At the AM05 level, an OsPtO₄(010) slab (space group Cmmm) (12.9 Å thick layer) shows a work function of 6.19 eV.
According to PBE+D3(BJ), In₆P₄SbAs (space group C2) has a formation energy of -0.15 eV/atom.
At the DFT (PBE) level, a Zr₃CN₂(001) slab (space group Immm) (14.6 Å thick layer) (remark: doubtful: it includes the strain energy of another functional's geometry) shows a surface energy of 2.38 J/m2.
At the DFT (PBEsol) level, Ge substituting for P in B2NP (space group P3m1) (25% Ge) shows a lattice constant a of 2.862 Å, a lattice constant c of 4.960 Å, a mean distance from the doped site to its 4 nearest neighbours of 1.968 Å and a change in volume per atom of 1.320 %.
According to PET-MAD-S 1.6 (machine-learned potential), CaHCl (space group P6₃/mmc) has a volume of 17.0 Å³/atom. As measured, CaHCl (P4/nmm) has a volume of 16.96 Å³/atom (diffraction).
At the DFT (PBE) level, an AgAl(112̄0) slab (space group P6̄m2) (10.4 Å thick layer) (remark: doubtful) shows a density of states within about 0.2 eV of the Fermi level of 0.293 states/eV per atom.
At the DFT (PBE) level, a (001) slab of open-framework Si (Si24) (space group Cmcm) (12.7 Å layer with hydrogen surface passivation) shows an ionization potential of 4.41 eV.
According to DFT (PBE), Sn2SiHfO8 (space group Pmmm) (remark: doubtful: it includes the strain energy of another functional's geometry) has a formation energy of -2.20 eV/atom.
According to optB88-vdW, NbWSSe₃ (space group Pmm2) (remark: doubtful: the cells may differ in a second way, such as a distortion that only some of them made, so their differences needn't come from the stated change) has a density of states within about 0.4 eV of the Fermi level of 0.426 states/eV per atom.
According to r2SCAN meta-GGA, Ti₄Fe₈SnC₃ (space group Pm3̄m) has a formation energy of 0.63 eV/atom.
At the DFT (PBE) level, the neutral point defect V_C (next to 6 Ti) in ZrTi₂C₃ (space group P3̄m1) (24-atom cell, chemical potentials of the pure elements) shows a formation energy of 0.90 eV.
According to HSE06 hybrid DFT, HfZrO₄ (space group Pmmn) has a calculated widest gap near the Fermi level of 5.831 eV and a calculated gap between filled and empty levels of 5.831 eV.
According to SevenNet-0 (machine-learned potential), Mg₃SnGe₂Si₂N₈ (space group P1) has a formation energy of -0.66 eV/atom.
At the HSE06 hybrid DFT level, S substituting for Te in a sheet of GaTe (1 in 18) (remark: doubtful) shows an ionization potential of 5.71 eV.
At the DFT (PBE) level, a Cd₃ZnS₂Se₂(010) slab (space group Cm) (10.4 Å thick layer) shows a surface energy of 0.28 J/m2.
According to DFT (PBEsol), a PtPdSi₂(100) slab (space group Pmn2₁) (10.6 Å thick layer) has a density of states within about 0.2 eV of the Fermi level of 0.330 states/eV per atom.